At the PET-OMat-S+D3(BJ) (machine-learned potential) level, Si2GeO6 (space group C222, orthorhombic) shows a volume per atom of 14.7 Å^3/atom.

At the r²SCAN+D3(BJ) level, Ga6Al2TeSe7 (space group P3m1, trigonal) (at 2 GPa) shows a volume per atom of 23.9 Å^3/atom.

According to DFT (PBE), La2MnAlO6 (space group R-3, rhombohedral) has a volume per atom of 11.7 Å^3/atom.

According to PET-OMat-S (machine-learned potential), MoMnN (space group F222, orthorhombic) has a volume per atom of 10.9 Å^3/atom.

According to DFT (PBEsol), GeSc2Se2Te2 (space group Imm2) has a volume per atom of 25.3 Å^3/atom.

According to DFT-LDA, Al4HfZrC5 (space group R3m, rhombohedral) (at 3 GPa) has a volume per atom of 11.4 Å^3/atom.

At the PET-OMat-S (machine-learned potential) level, In6GaAlN8 (space group P3m1, trigonal) (-3% uniaxial strain along [0001]) shows a volume per atom of 14.5 Å^3/atom.

According to DFT-LDA, Sc2GaN3 (space group P-3m1, trigonal) has a volume per atom of 10.3 Å^3/atom.

According to r2SCAN meta-GGA, KCu2TaSe4 (space group Ama2, orthorhombic) (+1% biaxial strain in the (010) plane) has a volume per atom of 26.6 Å^3/atom. In the lab, unstrained KCu2TaSe4 (Ama2) shows a volume of 25.52 Å³/atom (diffraction).

According to DFT (PBE), Cr3C2N (space group P-62m, hexagonal) (-0.8% biaxial strain in the (0001) plane) (remark: doubtful) has a volume per atom of 8.1 Å^3/atom.

At the DFT (PBEsol) level, NbMoN2 (space group P-3m1, trigonal) (-4.5% uniaxial strain along [0001]) shows a volume per atom of 10.0 Å^3/atom.

According to DFT (PBE), GaAlAsSb (space group Pmm2) (+2% uniaxial strain along [100]) has a volume per atom of 27.1 Å^3/atom.